Calculated properties

When orthorhombic ScMnBe (No. 74) is calculated with r2SCAN, the site magnetic moment (max.) is 3.32 μB, the μ0M is 0.00 T, the magnitude of the spin polarisation of the Fermi-level density of states is 0.0 % and the magnetic energy difference ΔE = E_other − EFM (lowest-energy other order) is -184.9 meV per magnetic atom. In the lab, Mg3N2 (Ia-3) shows a band gap of 2.8 eV. When rhombohedral magnesium nitride (Mg3N2) (No. 167) is calculated with HSE06, the calculated bandgap is 2.31 eV. When hexagonal ZrNi3 (No. 194) is calculated with PBE, the density is 8.42 g cm⁻³, the decomposition energy (negative if stable) is 1 meV atom⁻¹, the atomization energy per atom is 5.60 eV per atom and the density of states at the Fermi level is 0.20 per eV per atom. When elpasolite Rb2KGaF6 (Fm-3m) is calculated with HSE06, the volume per atom is 17.5 Å³/atom. We ran HSE06+D3 on ZnAsO2F (P1) and found that its volume per atom is 14.3 Å³/atom. We ran r2SCAN on triclinic K3RhO3 (No. 2) and found that its volume per atom is 18.0 Å³/atom. When trigonal LuCdSbTe (No. 156) is calculated with HSE06, the formation enthalpy is -0.85 eV per atom. As measured, BaSiO3 (P212121) has a density of 4.399 g/cm³ (orthorhombic, 298 K). We ran r2SCAN on high-temperature barium metasilicate and found that its density is 4.41 g cm⁻³ and its atomization energy per atom is 6.27 eV per atom. We ran r2SCAN on monoclinic MgSn2F6 (No. 14) and found that its volume per atom is 18.6 Å³/atom. When orthorhombic mercury(II) bromide iodide (HgIBr) (No. 33) is calculated with r2SCAN+rVV10, the volume per atom is 36.7 Å³/atom. When Li2NiW2O8 (P-1) is measured, the ordered moment is 1.8 μB (for Ni, at 1.5 K, by neutron diffraction, on a powder). When triclinic Li2NiW2O8 (No. 2) is calculated with r2SCAN, the site magnetic moment (max.) is 1.65 μB, the μ0M is 0.00 T and the magnetic energy difference ΔE = E_other − EFM (lowest-energy other order) is -7 meV per magnetic atom. When Cs2AgAlF6 (Fm-3m) is calculated with r2SCAN0, the magnetic moment is 0.00 μB/atom. When orthorhombic La3RhAu4Zn (No. 38) is calculated with r2SCAN, the formation enthalpy is -0.81 eV per atom. Measurements on Ti2Ni (Fd-3m) find a formation enthalpy of -83.68 kJ/mol (298 K). When tetragonal Ti2Ni (No. 140) is calculated with PBE, the formation enthalpy is -0.28 eV per atom. We ran r2SCAN on tetragonal MgRuRhH5 (No. 99) and found that its magnetic moment is 0.00 μB/atom. We ran HSEsol on K3Ag3P2 (R-3m) and found that its magnetic moment is 0.00 μB/atom.